revPBE run on bcc potassium finished: mean atomic volume = 79.1 Å3/atom; vs lab value: volume = 75.62 Å³/atom (diffraction)
PBEsol run on Ge5SiN8 (R-3m, #166) finished: mean atomic volume = 9.7 Å3/atom